Calculated properties

vdW-DF-cx run on FrScSe2 in No. 194 finished: theoretical widest DOS gap near the Fermi level E_F = 1.325 eV, theoretical energy separation between the highest filled and lowest empty states = 1.325 eV
HSEsol run on monoclinic potassium octahydrotriborate in P21/m, Zn atom occupying a B lattice site (4-fold site), 16.7% Zn doping finished: theoretical widest DOS gap near the Fermi level E_F = 3.740 eV, theoretical energy separation between the highest filled and lowest empty states = 1.599 eV, net spin magnetic moment per cell = 1 μB, largest atomic spin magnetic moment = 0.219 μB
hybrid DFT (HSE06) run on O6PtSr3Zn in No. 167, Mg on the Zn site (MgZn), 1 in 4 finished: theoretical widest DOS gap near the Fermi level E_F = 4.496 eV, theoretical energy separation between the highest filled and lowest empty states = 4.496 eV
hybrid DFT (HSE06) run on CrMg2N4Sr in No. 31, P on the N site (PN) (site 1 of 3), 1 in 16 finished: theoretical widest DOS gap near the Fermi level E_F = 2.356 eV, theoretical energy separation between the highest filled and lowest empty states = 2.356 eV
hybrid DFT (HSE06) run on CaTi2O4-type Al2MgO4, As on the Mg site (AsMg), 1 in 6 finished: theoretical widest DOS gap near the Fermi level E_F = 2.857 eV, theoretical energy separation between the highest filled and lowest empty states = 2.130 eV, net spin magnetic moment per cell = 1 μB, largest atomic spin magnetic moment = 0.273 μB
HLE16 run on chalcopyrite zinc silicon arsenide, boron replacing zinc, 1 out of 8 finished: theoretical widest DOS gap near the Fermi level E_F = 0.825 eV, theoretical energy separation between the highest filled and lowest empty states = 0.000 eV; vs measured: undoped ZnSiAs2 (chalcopyrite, I-42d): band gap = 1.7 eV (298 K)
DSH run on AlN in No. 225, Zn on the Al site (ZnAl), 1 in 16 finished: theoretical widest DOS gap near the Fermi level E_F = 5.601 eV, theoretical energy separation between the highest filled and lowest empty states = 0.000 eV, largest atomic spin magnetic moment = 0.070 μB; vs measured: undoped AlN (adamantine, P63mc): band gap = 6.2 eV (300 K)
DFT (r2SCAN) run on Ca2CdO3 in No. 164, N on the O site (NO) (next to 3 Ca and 3 Cd), 1 in 12 (remark: doubtful: the run may have ended in a false, metastable or unconverged electronic or spin state) finished: theoretical widest DOS gap near the Fermi level E_F = 2.189 eV, theoretical energy separation between the highest filled and lowest empty states = 0.000 eV
DSH run on CsLi2YBr6 in P1, Zn substituting for Li (site 2 of 2), 1 in 6 finished: theoretical widest DOS gap near the Fermi level E_F = 3.362 eV, theoretical energy separation between the highest filled and lowest empty states = 2.974 eV, net spin magnetic moment per cell = 1 μB, largest atomic spin magnetic moment = 0.408 μB
mBEEF run on C7Si4Ti3 in No. 160 finished: theoretical widest DOS gap near the Fermi level E_F = 1.145 eV, theoretical energy separation between the highest filled and lowest empty states = 1.145 eV
HSE06+D3(BJ) run on ordered HfS0.5Se1.5 in No. 10, Br on the S site (BrS), 1 in 4 finished: theoretical widest DOS gap near the Fermi level E_F = 1.023 eV, theoretical energy separation between the highest filled and lowest empty states = 0.000 eV; vs measured: undoped HfS0.5Se1.5 (alloy, P-3m1): band gap = 1.35 eV (300 K, optical absorption edge)
DFT (r2SCAN) run on stannite Cu2CdSnS4 in I-42m, Si substituting for Cu, 1 in 8 finished: theoretical widest DOS gap near the Fermi level E_F = 0.409 eV, theoretical energy separation between the highest filled and lowest empty states = 0.000 eV; vs measured: undoped Cu2CdSnS4 (tetragonal, I-42m): band gap = 1.38 eV
HISS run on BaNiO8Se2 in No. 148 finished: theoretical widest DOS gap near the Fermi level E_F = 6.372 eV, theoretical energy separation between the highest filled and lowest empty states = 6.372 eV, largest atomic spin magnetic moment = 1.804 μB
DD-r2SCANH run on Br9Cs5Nb2S4 in No. 71, neutral Nb self-interstitial (Nb_i), 40-atom cell finished: theoretical widest DOS gap near the Fermi level E_F = 2.541 eV, theoretical energy separation between the highest filled and lowest empty states = 2.541 eV, net spin magnetic moment per cell = 1 μB, largest atomic spin magnetic moment = 0.584 μB
hybrid DFT (HSE06) run on cassiterite (O2Sn), Se on the O site (SeO), 3.12% Se finished: theoretical widest DOS gap near the Fermi level E_F = 1.747 eV, theoretical energy separation between the highest filled and lowest empty states = 1.747 eV; vs measured: O2Sn (P42/mnm): band gap = 3.7 eV (n-type)
ωB97X run on Sn2TiO4 in P42/mbc, H substituting for O (next to 1 Sn and 2 Ti), 1 in 16 (remark: doubtful) finished: theoretical widest DOS gap near the Fermi level E_F = 6.550 eV; vs measured: undoped Sn2TiO4 (P42/mbc): band gap = 1.5 eV (powder, surface photovoltage spectroscopy)
DD-RSH-CAM run on MgS3Sr2 in No. 164, neutral interstitial Cu (Cu_i), 24-atom cell finished: theoretical widest DOS gap near the Fermi level E_F = 3.346 eV, theoretical energy separation between the highest filled and lowest empty states = 0.000 eV
hybrid DFT (HSE06) run on Cd2HgSe4Zn in No. 38, Sb on the Cd site (SbCd), 1 in 8 finished: theoretical widest DOS gap near the Fermi level E_F = 1.104 eV, theoretical energy separation between the highest filled and lowest empty states = 0.000 eV
DFT (LDA) run on Ge2In2O7 in No. 227 finished: theoretical widest DOS gap near the Fermi level E_F = 1.282 eV, theoretical energy separation between the highest filled and lowest empty states = 1.282 eV; vs measured: Ge2In2O7 (C2/m): band gap = 4.43 eV
TASK run on ordered AlP0.4As0.6 in No. 5, Se on the As site (SeAs) (site 1 of 2), 5.56% Se finished: theoretical widest DOS gap near the Fermi level E_F = 2.322 eV, theoretical energy separation between the highest filled and lowest empty states = 0.000 eV
DFT-PBEsol run on F6GaNiTl in No. 149, neutral Tl self-interstitial (Tl_i), 27-atom cell finished: theoretical widest DOS gap near the Fermi level E_F = 1.202 eV, theoretical energy separation between the highest filled and lowest empty states = 0.000 eV
DFT (r2SCAN) run on Pb7S3Se2Te2 in No. 1, Sb on the Se site (SbSe) (site 2 of 2), 1 in 4 finished: theoretical widest DOS gap near the Fermi level E_F = 0.569 eV, theoretical energy separation between the highest filled and lowest empty states = 0.000 eV
hybrid DFT (HSE06) run on Mo4S8Se2Ti, neutral Ti-on-Mo antisite (TiMo) (site 2 of 4) in a sheet, 30-atom cell finished: theoretical widest DOS gap near the Fermi level E_F = 0.938 eV, theoretical energy separation between the highest filled and lowest empty states = 0.121 eV
DFT (r2SCAN) run on FeNbO4 in C2/m, S substituting for O (site 2 of 4), 1 in 24 (remark: not the ground state) finished: theoretical widest DOS gap near the Fermi level E_F = 0.799 eV, theoretical energy separation between the highest filled and lowest empty states = 0.799 eV; vs measured: undoped FeNbO4 (phase not stated): optical gap = 2.05 eV (indirect, photoelectrolysis quantum efficiency)
DD-r2SCANH run on ordered HfS0.25Se1.75 in No. 6, neutral Se monovacancy (VSe) (site 3 of 7), 24-atom cell (remark: doubtful: the moment doesn't fit the electron count, so bands are partly filled on this k-mesh) finished: theoretical widest DOS gap near the Fermi level E_F = 0.453 eV, theoretical energy separation between the highest filled and lowest empty states = 0.000 eV, net spin magnetic moment per cell = 1.25 μB, largest atomic spin magnetic moment = 0.135 μB
hybrid DFT (HSE06) run on orthorhombic CuGeO3 in No. 51, Pd on the Ge site (PdGe), 25% Pd (remark: not the ground state; doubtful: the moment doesn't fit the electron count, so bands are partly filled on this k-mesh) finished: theoretical widest DOS gap near the Fermi level E_F = 0.918 eV, theoretical energy separation between the highest filled and lowest empty states = 0.000 eV, net spin magnetic moment per cell = 1 μB, largest atomic spin magnetic moment = 0.751 μB; vs measured: undoped CuGeO3 (Pmma): optical gap = 3.5 eV (roughly, at an unstated temperature, from the absorption edge)
DFT (r2SCAN) run on Cl3In, Zn on the In site (ZnIn) in a sheet, 1 in 8 finished: theoretical widest DOS gap near the Fermi level E_F = 4.407 eV, theoretical energy separation between the highest filled and lowest empty states = 0.000 eV
hybrid DFT (HSE06) run on CdGa2Se2Te2 in P1, Si substituting for Ga (site 1 of 2), 1 in 10 finished: theoretical widest DOS gap near the Fermi level E_F = 1.824 eV, theoretical energy separation between the highest filled and lowest empty states = 0.000 eV
sX-LDA run on AgAlHg2Te4 in No. 121 finished: theoretical widest DOS gap near the Fermi level E_F = 0.697 eV, theoretical energy separation between the highest filled and lowest empty states = 0.697 eV
hybrid DFT (HSE06) run on BaMg2MnSe4 in P21/m, neutral Ba vacancy, 32-atom cell (remark: doubtful: the moment doesn't fit the electron count, so bands are partly filled on this k-mesh) finished: theoretical widest DOS gap near the Fermi level E_F = 2.003 eV, theoretical energy separation between the highest filled and lowest empty states = 0.000 eV, net spin magnetic moment per cell = 1.5 μB, largest atomic spin magnetic moment = 4.327 μB
RS-DDH run on zircon-type ScVO4 in I41/amd finished: theoretical widest DOS gap near the Fermi level E_F = 4.639 eV, theoretical energy separation between the highest filled and lowest empty states = 4.639 eV; vs measured: optical gap = 3.49 eV (77 K, lowest band of the luminescence excitation spectrum)
HSE06+D3(BJ) run on ClN5S5 in No. 15, C on the N site (CN) (site 1 of 3), 1 in 20 (remark: doubtful) finished: theoretical widest DOS gap near the Fermi level E_F = 0.994 eV